compound; symmetry; case; theory; remark; result; expt.
Br6Cs2Os; Fm-3m, cubic; -; MACE-MPA-0 (machine-learned potential); -; lowest zone-center optical phonon frequency (negative if imaginary) 27.74 cm^-1; -
AlGaS3; R32, rhombohedral; -; MACE-MPA-0+D3(BJ) (machine-learned potential); without LO-TO splitting; highest phonon wavenumber at q = 0 (without LO–TO splitting) 378 cm^-1; -
SSeTe2Zn4; Amm2, orthorhombic; -; PBE0; -; theoretical bandgap 2.3 eV; -
SiGe; I-4m2; -; DFT (PBE); -; volume 17 A^3/atom; -
CsF6KNi; F-43m, cubic; -; DFT (LDA); -; formation energy per atom -2.4 eV per atom; -
GaInSe3; C2/m, monoclinic; -; WC; -; volume 25 A^3/atom; -
Ir3PtSi4; P4mm, tetragonal; -; PET-OMat-S (machine-learned potential); -; "elastic constant C11 196.7 GPa; elastic constant C12 248.0 GPa; elastic constant C13 153.9 GPa; elastic constant C33 310.2 GPa; elastic constant C44 90.82 GPa"; -
Ge2HfO8Zr; I-4m2, tetragonal; -; PBE+U; -; theoretical lowest direct band-gap energy E_dir 4.019 eV; -
CdSc2O4; Fd-3m; -; DFT (PBEsol); doubtful; hole effective mass (harmonic mean over directions) 0.867 m_e; -
half-Heusler AuSnY; -; -; rev-vdW-DF2; -; bulk modulus B0 83 GPa; -
AuBi; P4/mmm, tetragonal; -; DFT (LDA); -; density of states N(E) averaged over approximately EF ± 0.4 eV 0.424 states/eV per atom; -
WSe2; -; sheet, +1% biaxial strain in its plane; DFT (r2SCAN); -; "mean NN distance 2.541 Å; separation of the outermost nuclei along the surface normal 3.299 Å; shortest Se nearest-neighbour distance 2.541 Å; longest Se bond length in the first coordination shell 2.541 Å"; -
Al3GaS6; R3, rhombohedral; [0001] axis strained by +2.25%, remaining dimensions unchanged; DFT (PBE); -; "lowest zone-center optical phonon frequency (negative if imaginary) 100.4 cm^-1; ε∞ (isotropic average) 8.108; mean long-wavelength refractive index 2.848"; -
NbO4Y; P21, monoclinic; +2.25% uniaxial deformation along [001]; DFT (PBEsol); -; volume 12 A^3/atom; unstrained NbO4Y (C2/c): volume = 12.22 Å³/atom (diffraction)
BaCd2S3; Cmmm, orthorhombic; under 2 GPa; DFT (PBEsol); -; "longest Ba bond length in the first coordination shell 3.258 Å; relative volume variation -5.317 %"; -
AsIMg2; R3m, rhombohedral; -3% uniaxial deformation along [11-20]; GW (G0W0 from PBEsol); -; theoretical bandgap 1.5 eV; -
MoWZr; Imma, orthorhombic; +1% (001) biaxial strain, out-of-plane dimension fixed; EAM (force field); -; "ΔE vs. the undeformed cell 5.561 meV/atom; mean in-plane stress (negative in compression) 4.764 GPa"; -
wurtzite AlSb; -; under 0.5 GPa; DFT (PBEsol); -; theoretical lowest direct band-gap energy E_dir 1.004 eV; AlSb (zincblende, F-43m) at ambient pressure: smallest direct gap = 2.39 eV (at zone centre, extrapolated to 0 K)
Cs5RbBr6; P2/m; -; HSE06+D3(BJ); -; theoretical bandgap 5.3 eV; -
Cs2SeBrF6; Fm-3m; -; DFT (r2SCAN); -; density of states N(E) averaged over approximately EF ± 0.2 eV 0.393 states/eV per atom; -
Au2GeP2; Cmcm, orthorhombic; -; DFT (PBE); without LO-TO splitting; highest phonon wavenumber at q = 0 (without LO–TO splitting) 543 cm^-1; -
Fe2CoNi; Cm; at 5 GPa; SevenNet-0 (machine-learned potential); -; volume 11 A^3/atom; -
Ge2Pd2Ru3Si3; Cmmm, orthorhombic; under 4.5 GPa; MACE-MPA-0 (machine-learned potential); -; volume 13 A^3/atom; -
In2O3S3V2; C2, monoclinic; nonmagnetic calculation; DFT (PBE); -; "density of states N(E) averaged over approximately EF ± 0.4 eV 0.609 states/eV per atom; energy relative to the ferromagnetically initialized configuration 250.5 meV per V atom"; -